compound & space group & system & functional & theoretical band gap [eV] & experimental value \\
\hline
LaAlTe$_{2}$ & Pm & -3.6% uniaxial strain along [001], other dimensions held & HSE06 & 0.71 & - \\
SrNbNO$_{2}$ & I4cm & +1% uniaxial strain along [110] & r²SCAN0 & 3.71 & unstrained SrNbNO2 (alloy, I4/mcm): band gap = 1.9 eV (optical absorption edge) \\